DFT results

[MACE-MPA-0 (machine-learned potential)] HfSiO4 [F-43m]: volume per atom = 23.4 Å^3/atom; vs lab value: HfSiO4 (I41/amd): volume 10.73 Å³/atom (diffraction)
[r²SCAN+D3(BJ)] Al4Se3S [P3m1], +0.8% (0001) biaxial strain: volume per atom = 24.3 Å^3/atom
[DFT-PBE] RbCuGaN2 [P-4m2]: volume per atom = 17.9 Å^3/atom
[DFT-PBEsol] HfFe2C [Fm-3m]: volume per atom = 10.8 Å^3/atom